Computed values

Ce₃Sn (space group Pm3̄m) | DFT-LDA | computed electronic band gap 0.00 eV; vs experimental value: band gap 0 eV (a metal, no gap)
Ti3Pd5 (space group P4/mmm) | EAM (force field) (remark: doubtful: it relaxed to a cell whose proportions differ from the given one's by over 8%) | V/N 16.4 Å³ per atom
CuAu-ordered InGaP2 (space group P-4m2), +1.5% uniaxial strain along [110], other dimensions held | DFT (PBEsol) | computed direct gap Eg,dir 0.789 eV; vs experimental value: unstrained InGaP2 (alloy, F-43m): band gap 1.9 eV (295 K)
B2 TiNi (space group Pm-3m) | DFT (PBEsol) | V/N 13.1 Å³ per atom; vs experimental value: TiNi (P21/m): volume 13.68 Å³/atom (diffraction)
Sc₂Ge₂O₅ (space group P3̄m1) | PBE0 | computed direct gap Eg,dir 2.426 eV
WVS₂Se₂ (space group P3m1) | optB88-vdW | net magnetic moment μ 0.13 Bohr magnetons per atom
Li₂BiNbO₆ (space group R3̄) | PET-OMAD-S (machine-learned potential) | bulk modulus 119 GPa
CdSbS₂Br (space group C2/m), +1.5% uniaxial deformation along [100] | DFT (PBEsol) | computed electronic band gap 1.56 eV
KHF₂ (space group I4/mcm), +1.5% uniaxial deformation along [100] | DFT-LDA (remark: without LO-TO splitting) | highest Γ-point phonon frequency 1751 cm⁻¹; vs experimental value: unstrained KHF2 (I4/mcm): highest zone-centre phonon 1450 cm⁻¹ (infrared absorption between 90 and 293 K)
HfTiSi2 (space group P21/m), -1.6% uniaxial strain along [100] | DFT (PBE) | a 5.059 Å | unit cell dimension b 3.725 Å | unit cell dimension c 6.780 Å | density 7.345 g/cc | average distance from each atom to its closest neighbor 2.527 Å | shortest Ti–neighbor distance in the first coordination shell 2.603 Å
Sn3PbSe2Te2 (space group I4/mmm), -1.5% biaxial strain in the (001) plane | DFT-LDA | a 6.005 Å | unit cell dimension c 12.22 Å | density 7.361 g/cc | average distance from each atom to its closest neighbor 3.003 Å | shortest Se–neighbor distance in the first coordination shell 3.003 Å | longest Se bond length in the first coordination shell 3.054 Å
B2 RuTa (space group Pm3̄m) | LAK | V/N 16.3 Å³ per atom; vs experimental value: volume 16.19 Å³/atom (diffraction)
WMn (space group R3̄m) | DFT (r2SCAN) (remark: not the ground state; doubtful: it includes the strain energy of another functional's geometry) | formation energy from the elements 0.45 eV per atom
CdI2-type MgI₂, +2.25% shear, axes [11̄00] and [112̄0] | PBE+D3(BJ) | static dielectric constant 7.5
orthorhombic LiInSe₂, -3% (010) biaxial strain, out-of-plane dimension fixed | DFT (PBEsol) | min. optical phonon freq. at Γ (imag. as negative) 35.89 cm⁻¹ | average ε∞ 6.079 | direction-averaged n(0) 2.466; vs experimental value: LiInSe2 (Pna21): refractive index 2.2566 (single crystal, at 10000 nm, greatest principal value, as-grown crystal, n_Z)
Nb₂CoNi (space group Pmmm), keeping the Mo₂CoNi lattice | DFT (PBE) | DOS within ~0.2 eV of EF 0.931 states/eV per atom | average Fermi velocity 4.013 10⁵ m/s